Mg₃GeBr₃ (space group No. 221) | DFT-PBEsol (remark: the magnetic order is undecided) | maximum local moment m_max 0.18 μB | net magnetization 0.00 T | absolute value of the spin polarization at EF 0.00 % | energy of the lowest non-ferromagnetic order relative to the ferromagnetic state 0.0 meV per magnetic atom
Cu₂ZnPtO₄ (space group No. 65) | r2SCAN+U | maximum local moment m_max 0.61 μB | net magnetization 0.00 T | energy of the lowest non-ferromagnetic order relative to the ferromagnetic state -14 meV per magnetic atom
La2Cu2O5 (space group P-1) | r2SCAN+U | maximum local moment m_max 0.63 μB | net magnetization 0.00 T | energy of the lowest non-ferromagnetic order relative to the ferromagnetic state -91 meV per magnetic atom
Co₃RuN₄ (space group No. 215) | DFT (r2SCAN) | maximum local moment m_max 1.31 μB | net magnetization 0.11 T | absolute value of the spin polarization at EF 20 % | energy of the lowest non-ferromagnetic order relative to the ferromagnetic state -12 meV per magnetic atom
Tl₅Fe₈S₁₀ (space group No. 87) | DFT (r2SCAN) (remark: the magnetic order is undecided) | maximum local moment m_max 3.15 μB | net magnetization 0.02 T | energy of the lowest non-ferromagnetic order relative to the ferromagnetic state -160 meV per magnetic atom
ScCr(BO₃)₂ (space group No. 148) | DFT (r2SCAN) (remark: the magnetic order is undecided) | maximum local moment m_max 2.46 μB | net magnetization 0.37 T | energy of the lowest non-ferromagnetic order relative to the ferromagnetic state 0.0 meV per magnetic atom
Pb₂FeOsO₆ (space group No. 146) | hybrid DFT (HSE06) (remark: the magnetic order is undecided) | maximum local moment m_max 3.96 μB | net magnetization 0.19 T | energy of the lowest non-ferromagnetic order relative to the ferromagnetic state -93 meV per magnetic atom
bismuth nickel oxide (space group No. 2) | r2SCAN+U | maximum local moment m_max 1.66 μB | net magnetization 0.00 T | energy of the lowest non-ferromagnetic order relative to the ferromagnetic state -57 meV per magnetic atom [experiment: ordered moment 1.76 μB (for Ni, 5 K, neutron powder diffraction)]
CaFeSbO₅ (space group No. 15) | r2SCAN+U | maximum local moment m_max 3.77 μB | net magnetization 0.00 T | energy of the lowest non-ferromagnetic order relative to the ferromagnetic state -19 meV per magnetic atom
CsKFe₂Si₂O₈ (space group No. 4) | r2SCAN+U+rVV10 | maximum local moment m_max 3.81 μB | net magnetization 0.00 T | energy of the lowest non-ferromagnetic order relative to the ferromagnetic state -4 meV per magnetic atom
CoNi₂ (space group No. 139) | DFT (r2SCAN) | maximum local moment m_max 2.00 μB | net magnetization 1.20 T | absolute value of the spin polarization at EF 64 % | energy of the lowest non-ferromagnetic order relative to the ferromagnetic state 57 meV per magnetic atom
Li2La2Pr4Ga (space group I4/mmm) | DFT (r2SCAN) (remark: 4f moments left out) | maximum local moment m_max 0.15 μB | net magnetization 0.00 T | absolute value of the spin polarization at EF 0.00 %
Mn₃O₅ (space group No. 15) | r2SCAN+U (remark: the magnetic order is undecided) | maximum local moment m_max 3.34 μB | net magnetization 1.57 T | absolute value of the spin polarization at EF 100 %
Mn₃Al (space group No. 221) | DFT (r2SCAN) | maximum local moment m_max 3.48 μB | net magnetization 0.00 T | absolute value of the spin polarization at EF 0.00 % | energy of the lowest non-ferromagnetic order relative to the ferromagnetic state -70 meV per magnetic atom
TiV₂Si (space group No. 40) | DFT (r2SCAN) | maximum local moment m_max 1.17 μB | net magnetization 0.00 T | absolute value of the spin polarization at EF 0.00 % | energy of the lowest non-ferromagnetic order relative to the ferromagnetic state -60 meV per magnetic atom
CoTiN₂ (space group No. 12) | DFT (r2SCAN) (remark: the magnetic order is undecided) | maximum local moment m_max 0.98 μB | net magnetization 0.00 T | absolute value of the spin polarization at EF 0.00 %
Rh₁₁VO₁₈ (space group No. 147) | r2SCAN+U | maximum local moment m_max 1.46 μB | net magnetization 0.00 T | energy of the lowest non-ferromagnetic order relative to the ferromagnetic state -10 meV per magnetic atom
Heusler Fe₂VGe | DFT (r2SCAN) | maximum local moment m_max 1.81 μB | net magnetization 0.00 T | absolute value of the spin polarization at EF 0.00 %
Zr₃Ti₂MoN (space group No. 227) | DFT (r2SCAN) (remark: the magnetic order is undecided) | maximum local moment m_max 0.14 μB | net magnetization 0.05 T | absolute value of the spin polarization at EF 29 % | energy of the lowest non-ferromagnetic order relative to the ferromagnetic state 3 meV per magnetic atom
Co3Mn10N13 (space group C2/m) | DFT (r2SCAN) | maximum local moment m_max 3.18 μB | energy of the lowest non-ferromagnetic order relative to the ferromagnetic state -87 meV per magnetic atom
ScHfN₂ (space group No. 194) | DFT (r2SCAN) (remark: the magnetic order is undecided) | maximum local moment m_max 0.06 μB | net magnetization 0.05 T | absolute value of the spin polarization at EF 21 %
Mn₂Ni₈Ga₃Al₂Si (space group No. 166) | DFT (r2SCAN) (remark: the magnetic order is undecided) | maximum local moment m_max 3.59 μB | net magnetization 0.55 T | absolute value of the spin polarization at EF 13 % | energy of the lowest non-ferromagnetic order relative to the ferromagnetic state 3.8 meV per magnetic atom
NiPtS₂Cl₂ (space group No. 166) | r2SCAN+rVV10 (remark: the magnetic order is undecided) | maximum local moment m_max 1.59 μB | net magnetization 0.19 T | energy of the lowest non-ferromagnetic order relative to the ferromagnetic state 0.0 meV per magnetic atom
Fe₅Co₄Al (space group No. 166) | DFT (r2SCAN) | maximum local moment m_max 2.93 μB | net magnetization 2.01 T | absolute value of the spin polarization at EF 26 % | energy of the lowest non-ferromagnetic order relative to the ferromagnetic state 69 meV per magnetic atom
Mg₁₆Ni₂₁O₄₀ (space group No. 12) | r2SCAN+U | maximum local moment m_max 1.69 μB | net magnetization 0.13 T | energy of the lowest non-ferromagnetic order relative to the ferromagnetic state -69 meV per magnetic atom
Sr₃Co₄Ge₄ (space group No. 217) | DFT (r2SCAN) | maximum local moment m_max 1.34 μB | net magnetization 0.00 T | absolute value of the spin polarization at EF 0.00 % | energy of the lowest non-ferromagnetic order relative to the ferromagnetic state -53.5 meV per magnetic atom
LiCuO₂ (space group No. 166) | r2SCAN+U+rVV10 | maximum local moment m_max 0.99 μB | net magnetization 0.00 T | energy of the lowest non-ferromagnetic order relative to the ferromagnetic state -12 meV per magnetic atom
Fe3Ni2 (space group R-3m) | DFT (r2SCAN) | maximum local moment m_max 3.00 μB | net magnetization 2.08 T | absolute value of the spin polarization at EF 71 % | energy of the lowest non-ferromagnetic order relative to the ferromagnetic state 103 meV per magnetic atom [experiment: Fe0.6Ni0.4 (alloy, Fm-3m): ordered moment 2.44 μB (polycrystal, for Fe, 298 K, disordered, neutron scattering); Fe0.6Ni0.4 (alloy, L1_0, P4/mmm): saturation magnetisation 1.847 T (film, partially ordered, alternate monolayer deposition)]
BaNi₃O₆ (space group No. 12) | DFT (r2SCAN) | maximum local moment m_max 1.60 μB | net magnetization 0.00 T | energy of the lowest non-ferromagnetic order relative to the ferromagnetic state -7 meV per magnetic atom
Heusler Fe₂TiSn | r2SCAN+rVV10 | maximum local moment m_max 2.14 μB | net magnetization 0.00 T | absolute value of the spin polarization at EF 0.00 %
CrWO₄ (space group No. 65) | r2SCANh | maximum local moment m_max 2.42 μB | net magnetization 0.00 T | energy of the lowest non-ferromagnetic order relative to the ferromagnetic state -19 meV per magnetic atom
V₅MoSi₂ (space group No. 115) | DFT (r2SCAN) (remark: the magnetic order is undecided) | maximum local moment m_max 0.13 μB | net magnetization 0.07 T | absolute value of the spin polarization at EF 33 % | energy of the lowest non-ferromagnetic order relative to the ferromagnetic state 1 meV per magnetic atom